At the HSE06@PBE level, SiO2 (Ima2, no. 46) (ε_[100] = +1%, uniaxial) shows a calculated lowest direct band-gap energy E_dir of 7.704 eV. Measurements on unstrained SiO2 (P42/mnm) find an optical gap of 8.75 eV (single crystal, 290 K, optical absorption threshold).

According to SevenNet-0 (machine-learned potential), WMo4As3P2 (Cm, no. 8) ((010) in-plane biaxial strain of -1%) has a strain energy per atom of 1.580 meV atom⁻¹ and an average of the two in-plane principal stresses (tension taken as positive) of -1.511 GPa.

At the PBE level, CaFCl (P63/mmc, no. 194) (ε_[1-100] = +1.5%, uniaxial) shows an average electron effective mass of 0.56 m0.

According to PBE, LaFe2BiO6 (R32, no. 155) has a magnetic moment of 0.64 Bohr magnetons per atom.

At the PBE level, RbCuAlN2 (P-4m2, no. 115) ((001) in-plane biaxial strain of -0.5%) (remark: doubtful) shows an average of the two in-plane principal stresses (tension taken as positive) of -0.855 GPa.

According to revPBE+D3(BJ), KAu3S2 (C2/m) (+2.25% uniaxial strain along [001], other dimensions held) has a calculated lowest direct band-gap energy E_dir of 1.359 eV.

According to PET-OMat-S (machine-learned potential), NbFeB (Fmmm, no. 69) has an enthalpy of formation of -0.09 eV/atom.

At the MACE-MPA-0 (machine-learned potential) level, Mg2PbSbBr3 (P4/mmm, no. 123) (pressure: 2 GPa) shows a volume per atom of 29.5 Å^3/atom.

According to MACE-MPA-0 (machine-learned potential), RuCo (C2/m) has a volume per atom of 12.3 Å^3/atom.

At the HSE06+D3(BJ) level, B3Sb2As (Imm2, no. 44) ((001) in-plane biaxial strain of -1.5%) shows a calculated band gap of 1.16 eV.

At the optB88-vdW level, CdZnSc4O8 (F-43m) (on the lattice of CdZnIn4O8) shows an average electron effective mass of 0.35 m0.

According to PBE+U, Lu3CrO6 (Cmc21, no. 36) has a lattice constant a of 8.701 Å, a b-axis length of 10.66 Å and a c lattice constant of 5.379 Å.